Q: What does SCAN give for NiSi (space group Pmmn) (+3% shear strain between [010] and [100])?
A: The theoretical band gap is 0.00 eV.
Experimentally, unstrained NiSi (Pnma) has a band gap of 0 eV (metallic, no gap).

Q: What does PBEsol+SOC give for eta-AuSn<sub>4</sub> (space group Ccce, #68)?
A: The theoretical band gap is 0.00 eV.

Task: estimate the rSCAN result for CdMgS<sub>2</sub> (space group P4/mmm, #123).
Answer: theoretical band gap 0.70 eV

Q: What does GW (G0W0 from HSE06) give for GeS<sub>3</sub>SeSn (space group Pm, #6)?
A: The theoretical band gap is 1.55 eV.

Task: estimate the DFT (r2SCAN) result for C<sub>2</sub>Nb<sub>4</sub>SiSn (space group P-6m2, #187) (on the lattice of Hf4C2SiSn).
Answer: theoretical band gap 0.00 eV

Q: What does evGW0@r2SCAN give for silver indium ditelluride (AgInTe<sub>2</sub>) (space group I-42m, #121)?
A: The theoretical band gap is 1.94 eV.
Experimentally, AgInTe2 (I-42d) has a band gap of 1.04 eV.

Q: What does GW (G0W0 from r2SCAN) give for In2Al2P3Sb (space group R3m)?
A: The theoretical band gap is 1.34 eV.

Q: What does BLYP give for AgF<sub>6</sub>KSn (space group P312, #149)?
A: The theoretical band gap is 2.05 eV.

Task: estimate the r2SCAN+D4 result for As<sub>2</sub>In<sub>5</sub>Sb<sub>3</sub> (space group Imm2, #44) (-1.5% biaxial strain in the (001) plane).
Answer: theoretical band gap 0.00 eV
Experimentally, unstrained InAs0.4Sb0.6 (alloy, F-43m) has an optical gap of 0.1 eV (298 K, approximate composition of gap minimum; may be raised by Moss-Burstein shift, optical absorption).

Q: What does hybrid DFT (HSE06) give for Au<sub>2</sub>BaGa (space group R-3m, #166)?
A: The theoretical band gap is 0.00 eV.

Q: What does SG4 give for Al<sub>2</sub>AsIn<sub>3</sub>Sb<sub>4</sub> (space group R3m, #160)?
A: The theoretical band gap is 0.00 eV.

Q: What does HSEsol give for damiaoite (In<sub>2</sub>Pt) (+1.5% shear strain between [110] and [001])?
A: The theoretical band gap is 0.00 eV.

Task: estimate the hybrid DFT (HSE06) result for BaMgOS (space group P6<sub>3</sub>mc, #186).
Answer: theoretical band gap 4.60 eV

Q: What does r2SCAN0 give for hexagonal boron nitride (at 4 GPa) (remark: doubtful: the step to a band edge, which was taken from another method's bands, may not hold here)?
A: The theoretical band gap is 6.59 eV.
Experiment gives BN (hexagonal, P63/mmc) at ambient pressure a band gap of 6.4 eV (approximate).

Task: estimate the HSE06+D3(BJ) result for TiSe2 (space group P63mc) (+1.6% biaxial strain in the (0001) plane, other dimensions held).
Answer: theoretical band gap 0.00 eV
As measured, unstrained TiSe2 (P-3m1) has a band gap of 0.07 eV.

Task: estimate the DFT (PBEsol) result for ZrO2 (space group P42/nmc).
Answer: theoretical band gap 3.98 eV
In the lab, ZrO2 (P42/nmc) shows a band gap of 5.8 eV (tetragonal).

Task: estimate the hybrid DFT (HSE06) result for AlAsHNa (space group P6<sub>3</sub>mc, #186).
Answer: theoretical band gap 2.83 eV

Q: What does hybrid DFT (HSE06) give for Zr3GeO8 (space group I-42m) (+2% biaxial strain in the (110) plane, other dimensions held)?
A: The theoretical band gap is 5.56 eV.

Q: What does TM give for Ag<sub>2</sub>PbTe<sub>4</sub>Zn (space group I-42m, #121) (at 4 GPa)?
A: The theoretical band gap is 0.00 eV.

Task: estimate the PBEsol+D3(BJ) result for Au<sub>2</sub>S<sub>4</sub>SnZn (space group I-42m, #121) (on the lattice of Ag2ZnSnS4).
Answer: theoretical band gap 0.00 eV

Q: What does vdW-DF-cx give for monoclinic wolframite-type cupric tungstate (+1% biaxial strain in the (010) plane) (remark: not the ground state; doubtful: the run may have ended in a false, metastable or unconverged electronic or spin state)?
A: The theoretical band gap is 0.00 eV.
Measurements on unstrained CuWO4 (P-1) find a band gap of 2.25 eV.

Task: estimate the hybrid DFT (HSE06) result for Y2GaSi2 (space group P4/mbm).
Answer: theoretical band gap 0.00 eV

Task: estimate the N12-SX result for As<sub>2</sub>SSc<sub>3</sub> (space group Immm, #71) (-3% biaxial strain in the (100) plane).
Answer: theoretical band gap 0.00 eV

Q: What does hybrid DFT (HSE06) give for Ag<sub>2</sub>NiSnTe<sub>4</sub> (space group I-42m, #121) (remark: doubtful: the run may have ended in a false, metastable or unconverged electronic or spin state)?
A: The theoretical band gap is 0.00 eV.

Task: estimate the hybrid DFT (HSE06) result for Ba4SiGeS4Se4 (space group Pm).
Answer: theoretical band gap 3.17 eV

Q: What does hybrid DFT (HSE06) give for Ge<sub>2</sub>O<sub>8</sub>TiZr (space group Immm, #71)?
A: The theoretical band gap is 3.09 eV.

Task: estimate the HSEsol result for AlNbTi (space group P6<sub>3</sub>/mmc, #194).
Answer: theoretical band gap 0.00 eV

Task: estimate the hybrid DFT (HSE06) result for Ni<sub>3</sub>PtSi<sub>2</sub> (space group P4mm, #99).
Answer: theoretical band gap 0.00 eV

Task: estimate the M06-HF result for BiHNa<sub>2</sub> (space group I4mm, #107).
Answer: theoretical band gap 5.28 eV

Q: What does hybrid DFT (HSE06) give for AsCdGe<sub>2</sub>MgP<sub>3</sub> (space group P1, #1) (+4.5% uniaxial strain along [010])?
A: The theoretical band gap is 1.72 eV.

Q: What does optB88-vdW give for VMoN (space group P4/nmm) (on the lattice of TaMoN)?
A: The theoretical band gap is 0.00 eV.

Q: What does DFT (PBEsol) give for NiRh<sub>5</sub> (space group P4/mmm, #123)?
A: The theoretical band gap is 0.00 eV.